{"compound": "gallium tin sulfide Ga4SnS7", "space_group": "Pc", "system": "r2SCAN-optimized structure", "measured": "band gap 3.1 eV", "method": "G₀W₀@r2SCAN, plus r2SCAN's shift by spin-orbit coupling", "calculated minimum direct band gap [eV]": 3.94}
{"compound": "palladium thiophosphate (Pd3P2S8)", "space_group": "P-3m1", "method": "HSE06 hybrid DFT", "calculated minimum direct band gap [eV]": 2.84}
{"compound": "orthorhombic ZnSb", "space_group": "Pbca", "system": "on the r2SCAN structure", "method": "HISS", "calculated minimum direct band gap [eV]": 1.19}
{"compound": "palladium iodate (Pd(IO3)2)", "space_group": "Pbca", "method": "r2SCAN+D4", "calculated minimum direct band gap [eV]": 1.54}